When Sn3SSe5 in Cm is calculated with HSE06+D3(BJ), the computed band gap is 1.34 eV. Measurements on Sn3SSe5 (alloy, P-3m1) find an optical gap of 1.41 eV (300 K, piezoreflectance).
When Cd$_2$PbSSe$_2$ in Cm, monoclinic (at the lattice parameters of HgCd$_2$SSe$_2$) is calculated with DFT (PBEsol), the computed band gap is 1.27 eV.
When Si in C2/m, monoclinic is calculated with hybrid DFT (HSE06), the computed band gap is 1.21 eV. As measured, Si (Fd-3m) has a band gap of 1.1 eV (bulk).
We ran DFT (PBEsol) on ScWMo4 in C2/m (+2% uniaxial strain along [001]) and found that its computed band gap is 0.00 eV.